Computed values

Calculations on Lu2Pt8GaSb (R3m) with MACE-MPA-0 (machine-learned potential) yield a volume of 18.3 Å³/atom. Calculations on BiRuLa2O6 (R3) with SevenNet-0 (machine-learned potential) yield a volume of 15.3 Å³/atom. With PBEsol, we obtain for PbHgSSe (P3m1) a volume of 32.2 Å³/atom. Calculations on ordered In0.5Ga0.5P (P3m1) (+2.4% biaxial strain in the (0001) plane) with PBEsol yield a volume of 23.5 Å³/atom. Calculations on Al7InN4P4 (Cm) (+3% biaxial strain in the (010) plane) with LDA yield a volume of 15.6 Å³/atom. With PET-OMat-S (machine-learned potential), we obtain for ZrGeSi2O8 (C2/m) (at 6 GPa) a volume of 9.4 Å³/atom. In the lab, KSbO3 (R-3) shows a volume of 15.11 Å³/atom (diffraction). With PBEsol, we obtain for KSbO3 (Fd-3m) a volume of 14.4 Å³/atom. Calculations on NiCu2Al (P2/m) (+2.4% biaxial strain in the (010) plane) with optB88-vdW yield a volume of 12.4 Å³/atom. With PET-OMat-S (machine-learned potential), we obtain for Ba2ZrTiO6 (Amm2) (+1.5% biaxial strain in the (001) plane) a volume of 14.8 Å³/atom. Calculations on Mn2AlAs3 (P-6m2) (at 6 GPa) with MACE-MPA-0 (machine-learned potential) (remark: doubtful: it relaxed to a cell whose proportions differ from the given one's by over 8%) yield a volume of 15.5 Å³/atom. Calculations on TiWN2 (R-3m) (at 1.5 GPa) with PET-OMAD-S (machine-learned potential) yield a volume of 9.6 Å³/atom. Calculations on ordered TiSi0.5Ge0.5 (Pmmm) (at 5 GPa) with PBE yield a volume of 14.8 Å³/atom. In experiments on Y (P63/mmc), the volume is 33.18 Å³/atom (diffraction). Calculations on hcp Y (P63/mmc) with r²SCAN yield a volume of 33.5 Å³/atom. Calculations on NiW (Pmm2) (-1.5% biaxial strain in the (001) plane) with PBEsol yield a volume of 12.9 Å³/atom. With SevenNet-l3i5 (machine-learned potential), we obtain for HfTa3NbC5 (I4mm) (+1.5% biaxial strain in the (100) plane) a volume of 11.8 Å³/atom. Calculations on Ag5CuSn2 (Pm) with PET-OMat-S (machine-learned potential) yield a volume of 18.7 Å³/atom.